SnSi (F-43m) was studied in PET-MAD-S 1.6+D3(BJ) (machine-learned potential), where its volume per atom equals 27 A^3/atom.

Within DFT (PBEsol), iron chromite (Fd-3m) is found to have a volume per atom of 10 A^3/atom. Experiment gives it a volume of 10.50 Å³/atom (diffraction).

Within DFT (PBE), zinc-blende SiGe (F-43m) (+3.6% biaxial strain in the (110) plane) (remark: doubtful: the gap is so narrow that the bands may be crossed or inverted) is found to have a calculated electronic band gap of 0.1 eV. In experiments on Si0.5Ge0.5 (alloy, amorphous), the optical gap is 1.43 eV (film, hydrogenated a-Si,Ge:H, about 50 at.% Ge, magnetron sputtered, Tauc plot).

Within LAK, LiAlTe2 (R3m) is found to have a formation enthalpy of -0.7 eV/atom.

Within DFT-LDA, AgCu5Sn2 (Pm) (+1% biaxial strain in the (001) plane) is found to have a unit-cell parameter a of 4.877 Å, a cell length b of 4.325 Å, a cell parameter along the c axis of 5.407 Å, a density of 9.656 g/cm3, an avg. NN distance r_NN of 2.596 Å and a minimum distance from Sn to its nearest neighbors of 2.645 Å.

HfSi2C3 (P63mc) was studied in DFT (PBEsol), where its calculated electronic band gap equals 0.9 eV.

Within DFT (PBE), a sheet of GeSSe is found to have an E_vac − E_VBM of 6.0 eV.

InLiO (P4/mmm) was studied in r2SCAN meta-GGA, where its electronic density of states near the Fermi level (within about 0.4 eV) equals 0.130 states/eV per atom.

Ga4AlN5 (I-4) was studied in DFT (PBEsol), where its formation enthalpy equals -0.8 eV/atom.

ScZrIr4 (F-43m) was studied in DFT (PBE), where its electronic density of states near the Fermi level (within about 0.2 eV) equals 0.710 states/eV per atom.

Within PET-OMat-S (machine-learned potential), MnCoPd2 (Pmmm) (+2.4% biaxial strain in the (100) plane, other dimensions held) is found to have an energy relative to the unstrained structure of 15.92 meV/atom and a ⟨σ_∥⟩ (tension positive) of 7.236 GPa.

Within DFT (PBEsol), Cd3HgZnSe5 (Cm) (Cm order with 67% unlike pairs) is found to have a volume per atom of 27 A^3/atom.